DFT results

LAK gives the mercury zinc telluride Hg2ZnTe3 (I-4m2) an atomic volume of 35.2 A^3/atom.
DFT (PBE) predicts that MgGeN2 (R3m) has a formation enthalpy of -0.35 eV/atom.
CHGNet 0.3.0 (machine-learned potential) gives the potassium sodium rhodium fluoride K2NaRhF6 (Fm-3m) a VRH shear modulus G of 14.56 GPa, a polycrystalline Young's modulus (Hill) of 39.14 GPa, an elastic constant C11 of 74.80 GPa, an elastic constant C12 of 25.32 GPa, an elastic constant C44 of 10.06 GPa and a VRH Poisson's ratio of 0.344.
DFT (LDA) predicts that rock-salt HfC (Fm-3m) has an average DOS within approximately ±0.4 eV of the Fermi level of 0.151 states/eV per atom.
PET-OMAD-S (machine-learned potential) predicts that the Au-Sn compound AuSn3 (Pm-3m) has an atomic volume of 23.7 A^3/atom.
DFT (PBE) predicts that WZ AlAs has an atomic volume of 23.6 A^3/atom. As measured, AlAs (F-43m) has a volume of 22.67 Å³/atom (diffraction).
DFT (r2SCAN) gives CdSeO3 (R-3c) an atomic volume of 14.5 A^3/atom. Experiment gives CdSeO3 (Pnma) a volume of 13.43 Å³/atom (298 K, diffraction).
DFT (PBEsol) predicts that Rb4IBr3 (Pm-3m) has a D_calc of 3.465 g/cc, a mean nearest-neighbor separation of 3.488 Å, an a-axis length of 6.976 Å, an I–neighbour distance averaged over the 6 closest atoms of 3.488 Å and a Br–neighbour distance averaged over the 6 closest atoms of 3.488 Å.